Calculated properties

compound  symmetry  theory  result  measured
Bi₄Ta₃O₁₄  C2/c  DFT-r2SCAN  volume 14 Å³/atom  volume 14.08 Å³/atom (293 K, diffraction)
ZrCu₉  C2/m  DFT-r2SCAN  states at the Fermi level per eV per atom of its element (Zr 4d) 1.25; states at the Fermi level per eV per atom of its element (Cu 3d) 0.12  -
YPd₃As₂  C2/m  DFT-r2SCAN  resistivity times mean free path along worst axis 38.6 ×10⁻¹⁶ Ω m²  -
BaMg₁₁  I4₁/amd  DFT-r2SCAN  interband ε2 (0.5 eV) 127; interband ε2 (0.75 eV) 109; interband ε2 (1 eV) 79; interband ε2 (1.25 eV) 57; interband ε2 (1.5 eV) 33; interband ε2 (2 eV) 15  -
Ce₂MnO₄  Fd3̄m  r2SCAN+U  distance to the next valence band of its spin 0.12 eV  -
SrIrTeO₆  P312  DFT-HSE06  sizes of the largest moments within atomic spheres (Ir) 0.49 μB; sizes of the largest moments within atomic spheres (O) 0.11 μB  -
Rh₅Zn₂GeB₂  P4/mbm  DFT-r2SCAN  interband ε2 (3 eV) 13; interband ε2 (5 eV) 8.6  -
AgMg₂SnSe₄  I4̄2m  r2SCAN+rVV10  band centre from the Fermi level (filled shells, Se 4p) -3.59 eV  -